DFT results

Task: estimate the PBE result for B5AlSb6 (P3m1).
Answer: ΔEf 0.4 eV atom⁻¹

Q: What does PBEsol give for Au2Bi (P63/mmc)?
A: The ΔEf is 0.1 eV atom⁻¹.

Task: estimate the PET-MAD-S 1.6 (machine-learned potential) result for ScNbH2 (Pmmm).
Answer: ΔEf -0.4 eV atom⁻¹

Q: What does LDA give for spinel In2ZnO4 (Fd-3m) (remark: doubtful: it includes the strain energy of another functional's geometry)?
A: The ΔEf is -1.7 eV atom⁻¹.

In the lab, TiSb (P63/mmc) shows a formation enthalpy of -126.6 kJ/mol (powder, 298 K, high-temperature direct synthesis calorimetry).
Task: estimate the PBEsol result for NiAs-type TiSb (P63/mmc) (P63/mmc symmetry prior to optimization).
Answer: ΔEf -0.5 eV atom⁻¹

Q: What does PBEsol give for Ni4TiSnO8 (F-43m) (remark: not the ground state)?
A: The ΔEf is -1.4 eV atom⁻¹.

Q: What does SevenNet-l3i5 (machine-learned potential) give for BaSrZrNbO6 (F-43m)?
A: The ΔEf is -3.0 eV atom⁻¹.

Task: estimate the PBE result for Nb4CoSi (P4/mcc).
Answer: ΔEf -0.4 eV atom⁻¹

Experiment gives BiSCl (Pnma) a formation enthalpy of -208 kJ/mol (give or take 0.023, at 298 K, from decomposition pressures).
Task: estimate the LDA result for demicheleite-(Cl) (BiSCl).
Answer: ΔEf -1.0 eV atom⁻¹

Q: What does r2SCAN+D3(BJ) give for ordered In0.25Ga0.75S (P3m1) (remark: doubtful: it includes the strain energy of another functional's geometry)?
A: The ΔEf is -0.8 eV atom⁻¹.

Q: What does SevenNet-l3i5 (machine-learned potential) give for MgZnHf2O6 (R3)?
A: The ΔEf is -2.9 eV atom⁻¹.

Q: What does LDA give for Mo4Te7S (Cm) (remark: doubtful: it includes the strain energy of another functional's geometry)?
A: The ΔEf is -0.4 eV atom⁻¹.

Task: estimate the PBEsol result for SnPbSi (P3m1).
Answer: ΔEf 0.4 eV atom⁻¹

Task: estimate the PBE+U result for Ag2FeGaF7 (Imma).
Answer: ΔEf -2.2 eV atom⁻¹

Task: estimate the SevenNet-0 (machine-learned potential) result for LiInTe2 (R3m).
Answer: ΔEf -0.6 eV atom⁻¹

Q: What does PBE give for NbVSi2 (Cmmm)?
A: The ΔEf is -0.3 eV atom⁻¹.

Q: What does SevenNet-0 (machine-learned potential) give for ordered Cd0.75Hg0.25Te (R3m)?
A: The ΔEf is -0.4 eV atom⁻¹.

Task: estimate the r2SCAN result for ordered Sn0.75Ge0.25S (Cm) (remark: doubtful: it includes the strain energy of another functional's geometry).
Answer: ΔEf -0.3 eV atom⁻¹

Task: estimate the PBEsol result for NaFeZr2O6 (Amm2) (remark: not the ground state).
Answer: ΔEf -2.4 eV atom⁻¹

Task: estimate the PBEsol result for Ga5AlSb6 (Cm).
Answer: ΔEf -0.1 eV atom⁻¹

Q: What does PBE give for Mg6S3Se2Te (Cm) (remark: doubtful: it includes the strain energy of another functional's geometry)?
A: The ΔEf is -1.3 eV atom⁻¹.

Task: estimate the PBE result for Y2HfTiO7 (Cm).
Answer: ΔEf -3.3 eV atom⁻¹

Q: What does MACE-MPA-0 (machine-learned potential) give for KScHf2O6 (C2/m)?
A: The ΔEf is -3.3 eV atom⁻¹.

Task: estimate the MACE-MPA-0 (machine-learned potential) result for Mn3Ag2Al5 (P4/mmm).
Answer: ΔEf -0.2 eV atom⁻¹